r2SCAN gives CaH6LuRu in F-43m, #216 a volume of 9.6 Å³ per atom.
r2SCAN+rVV10 predicts that Bi2HgPbTe4 in P3m1, #156 has a mass density of 8.04 g/cm³, a signed distance to the hull of all other phases (positive above) of 37 meV atom⁻¹ and a cohesion energy of 2.62 eV/atom.
DD-r2SCANH with spin-orbit coupling predicts that niobium oxynitride in Pca21, #29 has a calculated E_gap of 2.36 eV. Experimentally, NbON (P21/c) has a band gap of 2.1 eV (film).
r2SCAN gives AlAs4CuSi2 in I-4, #82 a mass density of 4.40 g/cm³, a signed distance to the hull of all other phases (positive above) of -5 meV atom⁻¹ and a cohesion energy of 3.78 eV/atom.
r2SCAN+rVV10 gives AcSTe3 in P4/nmm, #129 a solar absorptivity of a planar surface of 37 %, a plasmonic figure of merit −ε′/ε″ at 633 nm of 1.68 and a reflectance (633 nm) of 64 %.
r2SCAN gives Al15AsO24 in R3, #146 an electronic part of the relative permittivity (εel) of 3.34, a lowest zone-centre optical mode frequency of 145 cm^-1, a maximum phonon frequency ω_max at Γ (with NAC) of 882 cm^-1 and an average frequency of the IR-active modes of 247 cm^-1.
r2SCAN gives Ca2NbO6Sc in R3, #146 a mass density of 4.18 g/cm³, a signed distance to the hull of all other phases (positive above) of 19 meV atom⁻¹ and a cohesion energy of 6.57 eV/atom.
r2SCAN gives AgNaPt in F-43m, #216 a mass density of 8.36 g/cm³, a signed distance to the hull of all other phases (positive above) of 498 meV atom⁻¹, a cohesion energy of 2.97 eV/atom and a DOS at EF of 0.16 per eV per atom.
r2SCAN+rVV10 gives thallium molybdate in C2, #5 a volume of 18.6 Å³ per atom. Experimentally, Tl2MoO4 (P-3m1) has a volume of 19.68 Å³/atom (350 K, diffraction).
r2SCAN predicts that NiAs-type MnSe in P63/mmc has a mass density of 5.63 g/cm³, a signed distance to the hull of all other phases (positive above) of 14 meV atom⁻¹ and a cohesion energy of 3.80 eV/atom. When MnSe (Fm-3m) is measured, the density is 5.55 g/cm³ (288 K). When MnSe (α, Fm-3m) is measured, the cohesive energy is 697.5 kJ/mol (298 K, mass spectrometry).
r2SCAN predicts that CCoY in P42/mmc, #131 has a photon-energy span of the hyperbolic band of 0.00 eV, a CIELAB chroma of 3, a L* of 74, an a* of 2, a CIELAB b* of 3 and a solar absorptivity of a planar surface of 53 %.
r2SCAN+rVV10 predicts that SnTeTh2 in Fm-3m, #225 has a mass density of 10.21 g/cm³, a signed distance to the hull of all other phases (positive above) of 123 meV atom⁻¹, a cohesion energy of 5.54 eV/atom and a DOS at EF of 0.59 per eV per atom.
r2SCAN predicts that Ca2PtY in Cmcm, #63 has a mass density of 5.06 g/cm³, a signed distance to the hull of all other phases (positive above) of 77 meV atom⁻¹, a cohesion energy of 4.11 eV/atom and a DOS at EF of 0.83 per eV per atom.
r2SCAN predicts that ScZnSn in P63/mmc has an intrinsic resistivity at 300 K of 25.6 μΩ·cm.
r2SCAN gives MoReSi4 in P4/mmm, #123 a mass density of 8.28 g/cm³, a signed distance to the hull of all other phases (positive above) of 94 meV atom⁻¹, a cohesion energy of 5.64 eV/atom and a DOS at EF of 0.32 per eV per atom.
r2SCAN gives CoO2Sr in Fmmm, #69 a heat of formation of -2.06 eV/atom.
PBEsol, at 300 K with vibrations predicts that CsCuLa2S3Te in Cmcm, #63 has an atomic volume at 300 K with phonon contributions (PBEsol) of 29.09 Å³ per atom.
r2SCAN+rVV10 predicts that calcium hafnium sulfide in Pnma, #62 has a calculated direct band gap of 0.96 eV.
r2SCAN+rVV10 gives sodium indate in R-3m, #166 a heat of formation of -1.93 eV/atom.
PBE0 predicts that Ge2O12TiZr3 in C2, #5 has a mass density of 5.80 g/cm³.
r2SCAN predicts that double perovskite strontium yttrium tantalate has a volume of 14.1 Å³ per atom. Experiment gives Sr2YTaO6 (P21/c) a volume of 14.04 Å³/atom (293 K, diffraction).
r2SCAN predicts that Cd2O6TeZn in R3, #146 has a heat of formation of -1.35 eV/atom.
r2SCAN gives As2KNaZn2 in P-3m1, #164 a mass density of 3.98 g/cm³, a signed distance to the hull of all other phases (positive above) of -1 meV atom⁻¹ and a cohesion energy of 2.34 eV/atom.
r2SCAN predicts that Li3S4Ta in C2, #5 has a mass density of 3.92 g/cm³ and a cohesion energy of 4.43 eV/atom.